[GW (G₀W₀@LDA)] rocksalt barium sulfide (space group Fm-3m), +1.5% biaxial strain in the (001) plane: calculated energy band gap = 3.6 eV; vs observed: unstrained BaS (rock salt, Fm-3m): band gap 3.8 eV
[r²SCAN+rVV10] Cs2Au2Zr2PN3 (space group Fmm2): calculated energy band gap = 0.9 eV
[optB88-vdW] tin monoxide (space group Pmn21): calculated energy band gap = 1.7 eV; vs observed: SnO (P4/nmm): band gap 0.7 eV (indirect, approximate)
[PBEsol] tetragonal barium peroxide, -1% uniaxial strain along [100]: calculated energy band gap = 2.1 eV
[HSE03] HfTiS2Se2, free-standing 2D crystal, +1.6% biaxial strain in its plane: calculated energy band gap = 0.9 eV
[vdW-DF-cx] TaMoN2 (space group P-6m2): calculated energy band gap = 0.0 eV
[HSE06] ZnCdSe2 (space group P3m1), +1.2% biaxial strain in the (0001) plane: calculated energy band gap = 1.7 eV; vs observed: unstrained ZnCdSe2 (alloy, F-43m): band gap 2.1 eV (experimental value quoted from Adachi's 2009 compilation)
[PBE+D3(BJ)] wurtzite indium antimonide, +2.25% shear strain between [1-100] and [11-20]: calculated energy band gap = 0.0 eV; vs observed: unstrained InSb (sphalerite, F-43m): band gap 0.18 eV (at Γ)
[PBE] HfZrSe2Te2, sheet: calculated energy band gap = 0.0 eV
[B3LYP] HgZn2SeTe2 (space group P3m1), at 4 GPa: calculated energy band gap = 1.0 eV
[HSE06] rock-salt CdS (space group Fm-3m), started as Pmmn: calculated energy band gap = 1.2 eV; vs observed: CdS (hexagonal): band gap 2.5 eV (direct, bulk)
[HSEsol] TaVSe5 (space group P2/m): calculated energy band gap = 0.0 eV
[LDA+SOC] 1T-cobalt ditelluride: calculated energy band gap = 0.0 eV; vs observed: CoTe2 (Pnnm): band gap 0 eV (a metal, no gap)
[HSEsol] α-quartz silica: calculated energy band gap = 7.6 eV; vs observed: band gap 9.0 eV (quartz, approximate)
[HSE06] In3Na5O4 (space group P2): calculated energy band gap = 0.0 eV
[HSE06] zincblende boron nitride: calculated energy band gap = 5.8 eV; vs observed: band gap 6.2 eV (zincblende, 298 K)
[HSE06] barium aluminum tantalate (space group Fm-3m): calculated energy band gap = 5.2 eV
[GW (G₀W₀@PBE)] potassium tetrafluorogallate (space group I-4m2): calculated energy band gap = 9.4 eV
[PBE] HfTiSe4, sheet, +1% uniaxial strain along a shortest lattice vector: calculated energy band gap = 0.0 eV
[PBE0@PBE] 4H-silicon carbide, +1% biaxial strain in the (11-20) plane: calculated energy band gap = 3.7 eV; vs observed: unstrained SiC (4H, P63mc): band gap 3.2 eV (300 K)
[WC] silicon ditelluride, free-standing 2D crystal: calculated energy band gap = 0.0 eV
[r2SCAN] Ge2ZrHfO6 (space group Amm2): calculated energy band gap = 2.8 eV
[r²SCAN+rVV10] ZrTiSiGe (space group Pm), at 6 GPa: calculated energy band gap = 0.0 eV
[PBEsol] RuCoNiSi6 (space group P3m1), +0.75% biaxial strain in the (0001) plane: calculated energy band gap = 0.0 eV
[rev-vdW-DF2] BaCaTi2O6 (space group P4/mmm), +6.75% shear strain between [110] and [001]: calculated energy band gap = 1.6 eV
[GFN1-xTB (tight binding)] NbSi3C4 (space group P3m1): calculated energy band gap = 0.0 eV
[HSEsol] lead sulfide (space group Cmcm): calculated energy band gap = 1.6 eV; vs observed: PbS (phase not stated): band gap 0.41 eV (bulk value)
[TASK] Ge3SiO8 (space group Cmmm), +1.5% biaxial strain in the (001) plane, other dimensions held: calculated energy band gap = 3.6 eV
[PBEsol] NiAs-type palladium antimonide, started as P63/mmc: calculated energy band gap = 0.0 eV; vs observed: band gap 0 eV (B8_1, a metal, no gap)
[PBE] Ca4ScNbSe8 (space group C2/m): calculated energy band gap = 0.0 eV
[LDA] InGa5Te6 (space group Cm): calculated energy band gap = 0.2 eV
[TPSS] Ca2HfRuO6 (space group C2/m), on the lattice of Sr2HfRuO6: calculated energy band gap = 0.0 eV